{"compound": "HfSnPtSe₆", "space_group": "No. 146", "system": "+2.4% biaxial strain in (0001), no Poisson relaxation", "method": "r2SCAN+D3(BJ)", "nearest-neighbor distance averaged over all atoms [angstrom]": 2.580, "minimum first-shell distance around Pt [angstrom]": 2.541, "d_max from Pt to its first coordination shell [angstrom]": 2.541}
{"compound": "CrB-type niobium monoboride", "system": "biaxially strained by -0.8% in the (001) plane", "method": "r²SCAN", "remark": "without LO-TO splitting", "maximum zone-center phonon frequency (no LO-TO splitting) [cm^-1]": 592}
{"compound": "NbAuAl", "space_group": "No. 194", "method": "r²SCAN", "a [angstrom]": 4.438, "lattice constant c [angstrom]": 5.877, "density ρ [g cm⁻³]": 10.50, "nearest-neighbor distance averaged over all atoms [angstrom]": 2.688}
{"compound": "Ge3Sn6C", "space_group": "R3m", "method": "r2SCAN+SOC", "near-Fermi-level density of states (DOS, window half-width ≈ 0.2 eV) [states/eV per atom]": 0.130}
{"compound": "TaAu", "space_group": "No. 67", "system": "P = 20 GPa", "method": "MACE-MPA-0 (machine-learned potential)", "remark": "doubtful: it relaxed to a cell whose proportions differ from the given one's by over 8%; without LO-TO splitting", "maximum zone-center phonon frequency (no LO-TO splitting) [cm^-1]": 171}
{"compound": "cubic cadmium peroxide", "space_group": "No. 205", "system": "biaxially strained by -2.4% in the (110) plane", "method": "r²SCAN", "remark": "without LO-TO splitting", "maximum zone-center phonon frequency (no LO-TO splitting) [cm^-1]": 885}
{"compound": "ZrNbGe₂Sb₂", "space_group": "No. 99", "system": "biaxially strained by -2% in the (001) plane", "method": "HSE06", "calculated electronic band gap [eV]": 0.00}
{"compound": "LaHfCu2", "space_group": "P4/mmm", "method": "PBEsol", "bulk modulus K [GPa]": 89}
{"compound": "Cd4HgSSeTe3", "space_group": "Cm", "method": "SevenNet-0 (machine-learned potential)", "Voigt–Reuss–Hill shear modulus [GPa]": 9.71, "isotropic Young's modulus in the Voigt–Reuss–Hill (VRH) scheme [GPa]": 26.67, "highest Γ-point phonon frequency of the simulation cell [cm^-1]": 225.9, "mixing energy relative to Cd₅SSeTe₃ and Hg₅SSeTe₃ in the Cm structure [meV per atom]": -10.29, "Voigt-Reuss-Hill Poisson ratio ν_VRH": 0.374, "aggregate compressional wave velocity V_P [km/s]": 2.887}
{"compound": "TiAl3-type Pd₃In", "method": "r2SCAN+SOC", "volume per atom [Å3/atom]": 16.0}
{"compound": "YPdZnGe₂", "space_group": "No. 119", "method": "r²SCAN", "calculated electronic band gap [eV]": 0.00}
{"compound": "Ru2Co2Ni", "space_group": "P2/m", "system": "-2% biaxial strain in the (001) plane", "method": "r²SCAN", "lowest Γ-point phonon frequency excluding acoustic modes (imaginary reported as negative) [cm^-1]": 82.71}
{"compound": "SrPt₃Ag₂", "space_group": "No. 191", "method": "AM05", "near-Fermi-level density of states (DOS, window half-width ≈ 0.2 eV) [states/eV per atom]": 0.359}
{"compound": "CaScSb", "space_group": "No. 129", "method": "PBEsol", "remark": "doubtful", "room-temperature resistivity [μΩ cm]": 82.8}
{"compound": "TiCu₃", "space_group": "No. 59", "system": "under uniaxial strain of -3% in the [010] direction", "method": "PET-OMAD-S (machine-learned potential)", "volume per atom [Å3/atom]": 12.3}
{"compound": "KCoO₂", "space_group": "No. 129", "system": "+2% biaxial strain in (001), no Poisson relaxation", "method": "r2SCAN+rVV10", "remark": "not the ground state", "maximum spin magnetic moment on a single atom [μB]": 2.799, "elastic strain energy [meV per atom]": 7.865, "average in-plane stress (σ_xx + σ_yy)/2 (tensile > 0) [GPa]": 4.276}
{"compound": "BaAuIn3", "space_group": "I4mm", "system": "-2% biaxial strain in the (110) plane", "method": "PBEsol", "volume per atom [Å3/atom]": 26.5}
{"compound": "PdAl₆Ge₂", "space_group": "No. 189", "method": "PET-OMAD-S (machine-learned potential)", "bulk modulus K [GPa]": 88}
{"compound": "NbMoNiAl", "space_group": "F-43m", "method": "PET-OMat-S (machine-learned potential)", "lowest Γ-point phonon frequency excluding acoustic modes (imaginary reported as negative) [cm^-1]": 167.0}
{"compound": "Pb₃PO₄F₃", "space_group": "No. 1", "method": "HSE06", "calculated lowest direct band-gap energy E_dir [eV]": 5.265}
{"compound": "InGa₂AsSb₂", "space_group": "No. 156", "system": "biaxially strained by -1.2% in the (0001) plane", "method": "r²SCAN", "near-Fermi-level density of states (DOS, window half-width ≈ 0.2 eV) [states/eV per atom]": 0.053, "elastic strain energy [meV per atom]": 2.938, "average in-plane stress (σ_xx + σ_yy)/2 (tensile > 0) [GPa]": -1.392}
{"compound": "La₃FeBi", "space_group": "No. 160", "method": "MACE-MPA-0 (machine-learned potential)", "lowest Γ-point phonon frequency excluding acoustic modes (imaginary reported as negative) [cm^-1]": 38.48}
{"compound": "PbGe₃Sn₂S₂Se₄", "space_group": "No. 38", "method": "B1WC", "calculated electronic band gap [eV]": 0.79}
{"compound": "rock salt calcium oxide", "space_group": "No. 225", "system": "under uniaxial strain of -1.6% in the [110] direction", "method": "rev-vdW-DF2", "volume per atom [Å3/atom]": 13.9, "experiment": "unstrained CaO (Fm-3m): volume 13.95 Å³/atom (298 K, diffraction)"}